Computed values

* RhSn(112̄1) surface [P6̄2m, no. 189]: DFT-PBEsol specific surface energy 1.57 J m⁻²
* Na3B7O12 [F-43c]: a learned potential, harmonic, on a structure that the potential relaxed and DFT didn't minimum optical mode frequency at Γ from a machine-learning force field (MLFF, imaginary modes negative) 68 1/cm, highest Γ-point phonon frequency without LO-TO splitting (machine-learning potential) 1454 1/cm, lowest vibrational wavenumber among modes that double the unit cell (machine-learned force field, negative when imaginary) 57 1/cm, largest imaginary phonon frequency from a machine-learning potential (given as negative, 0 if none) 0 1/cm, upper limit of the phonon spectrum predicted by an ML potential 1470 1/cm, first moment of the normalised phonon DOS from a machine-learned potential 636 1/cm
* Ta2V3Si [P63/mmc], (21-30) surface: DFT-r2SCAN specific surface energy 2.82 J m⁻²
* SrZnO₂ [P3m1, no. 156]: HSE06 with spin-orbit coupling where it matters, over all directions electron effective mass 0.35 m₀
* HfTi₃N [Pmn2₁, no. 31]: DFT-r2SCAN root-mean-square Fermi speed ⟨v_F²⟩^(1/2) 1.95 10⁵ m/s, ωp (E ∥ a) 1.96 eV, ħω_p,b 1.22 eV, plasma frequency along the c axis 2.37 eV
* Ca₄LaIr [I4/m, no. 87]: DFT-r2SCAN energy width of the hyperbolic regime 0.00 eV, CIE 1976 a,b chroma 11, lightness L* 81, a* 0.00, CIELAB yellow-blue coordinate b* 11, lowest principal plasma energy 2.66 eV
* V₂CH [I4₁/amd, no. 141]: DFT-r2SCAN V/N 8.5 A^3/atom
* La3ThSi8 [C222]: DFT-r2SCAN shear modulus G 37 GPa, modulus of elasticity 98 GPa
* NiBeP [F4̄3m, no. 216]: DFT-r2SCAN magnetization M 0.00 μB per atom
* Ir4Zn3Al [Im-3m]: DFT-r2SCAN magnetization M 0.00 μB per atom
* InSnO₂ [I4/mmm, no. 139]: DFT-r2SCAN ΔEf -1.46 eV atom⁻¹
* Li₄B₃C₅ [Pmm2, no. 25]: DFT-r2SCAN V/N 7.3 A^3/atom
* Os₂O₃Br₄ [Pmmm, no. 47], spin-orbit: if heavy: the Boltzmann equation for a metal (r2SCAN, scaled by Ziman's formula, with PBEsol's spin-orbit correction) ρph(77 K) from Ziman's formula (r2SCAN, with any SOC correction) 3.71 μΩ-cm
* Li₂Hf₃N₄(0001) surface [R3̄m, no. 166]: DFT-r2SCAN specific surface energy 0.38 J m⁻²
* ZrB [R-3m]: DFT-r2SCAN root-mean-square Fermi speed ⟨v_F²⟩^(1/2) 4.95 10⁵ m/s, ωp (E ∥ a) 4.33 eV, ħω_p,b 4.33 eV, plasma frequency along the c axis 2.05 eV
* KGaTe₂ [C2, no. 5]: Meep, on r2SCAN+rVV10 with the gap of HSE06 wire-grid polarisation extinction ratio for 248 nm light 44.7 dB, wire-grid polarizer transmittance at 248 nm 40 %
* antiperovskite Sr₃SbN [Pm3̄m, no. 221]: r2SCAN+rVV10 a-axis lattice thermal conductivity at 300 K (r2SCAN, phonon BTE) 2.78 W/(m·K), lattice thermal conductivity along the b axis at 300 K (BTE, r2SCAN) 2.78 W/(m·K), c-axis lattice thermal conductivity at 300 K from the Boltzmann transport equation with r2SCAN 2.78 W/(m·K), r2SCAN BTE mean free path Λ50 at 50% thermal conductivity accumulation at 300 K 4.7 nm, r2SCAN-BTE orientationally averaged lattice thermal conductivity at 300 K in the isotopically pure limit 2.79 W/(m·K), four-phonon scattering rate of heat-carrying phonons normalized to their total rate at 300 K (Boltzmann equation, r2SCAN functional) 14.4 %
* BeO [Fm3̄m, no. 225]: r2SCAN+U mass density 3.50 g/cm³; vs expt.: BeO (α, P63mc): density 3.01 g/cm³
* Mg₄Cu₄Sn₃Ge [P4̄3m, no. 215]: DFT-r2SCAN shear modulus G 40 GPa, modulus of elasticity 101 GPa
* TaS₂ [P2₁/m, no. 11]: r2SCAN, from the Fermi surface mean plasma frequency 2.23 eV; vs expt.: TaS2 (P63/mmc): plasma energy 2.98 eV (single crystal, in the basal plane, in-plane reflectivity)
* Tl₂PbCr₂O₈ [R3̄m, no. 166]: DFT-HSE06 calculated direct gap Eg^dir 3.24 eV, calculated band gap including spin-orbit coupling 2.76 eV
* Tc₈RhGe [Amm2, no. 38]: DFT-r2SCAN ΔEf -0.10 eV atom⁻¹
* SnBi₃Sb₆ [R3m, no. 160]: r2SCAN+rVV10 mass density 7.67 g/cm³, ΔE vs. competing phases 27 meV atom⁻¹, cohesive energy (E_coh) 2.77 eV atom⁻¹, electronic DOS g(EF) 0.28 per eV per atom
* BaCuAs₂O₇ [P2₁/c, no. 14]: r2SCAN+U mass density 4.80 g/cm³, ΔE vs. competing phases -16 meV atom⁻¹
* Ga₂PSe [P3̄m1, no. 164]: r2SCAN+rVV10 bulk elastic modulus 44 GPa
* Sr₃Pd [Pnma, no. 62]: DFT-r2SCAN mass density 3.89 g/cm³, ΔE vs. competing phases 12 meV atom⁻¹, cohesive energy (E_coh) 2.72 eV atom⁻¹, electronic DOS g(EF) 0.56 per eV per atom
* TlPbAl₃SiO₈ [Pc, no. 7], temperature: 300: DFT-HSE06 largest eigenvalue of the HSE06 κl tensor at 300 K 1.48 W/(m·K), HSE06-BTE average κ_lat at 300 K with no isotope scattering 1.38 W/(m·K), relative contribution of four-phonon processes to the scattering of heat-carrying modes at 300 K, from the Boltzmann transport equation with HSE06 23.4 %, phonon mean free path at 50% cumulative lattice thermal conductivity at 300 K (BTE, HSE06) 1.3 nm, phonon thermal conductivity along a at 300 K from the BTE with HSE06 force constants 1.40 W/(m·K), lattice thermal conductivity along the b axis at 300 K from the Boltzmann transport equation with HSE06 1.48 W/(m·K)
* SiClF₃(022̄1) surface [R3m, no. 160]: r2SCAN+rVV10 specific surface energy 0.10 J m⁻²
* CuSi₂BS₆ [I4̄2d, no. 122], bands: hse06, direction: fastest, kelvin: 300, field: 20, length: 50: ensemble Monte Carlo (on r2SCAN's valleys corrected by HSE06) MC-simulated electron mobility μn along the applied field 360 cm² V⁻¹ s⁻¹
* Rb₂AgVSe₄ [P4₂/nnm, no. 134]: r2SCAN+rVV10 magnetization M 0.00 μB per atom
* InSn(110) surface [P4/mmm, no. 123]: r2SCAN+rVV10 specific surface energy 0.46 J m⁻²
* Ho₂BeAl₂B₇ [Amm2, no. 38]: DFT-r2SCAN V/N 10.4 A^3/atom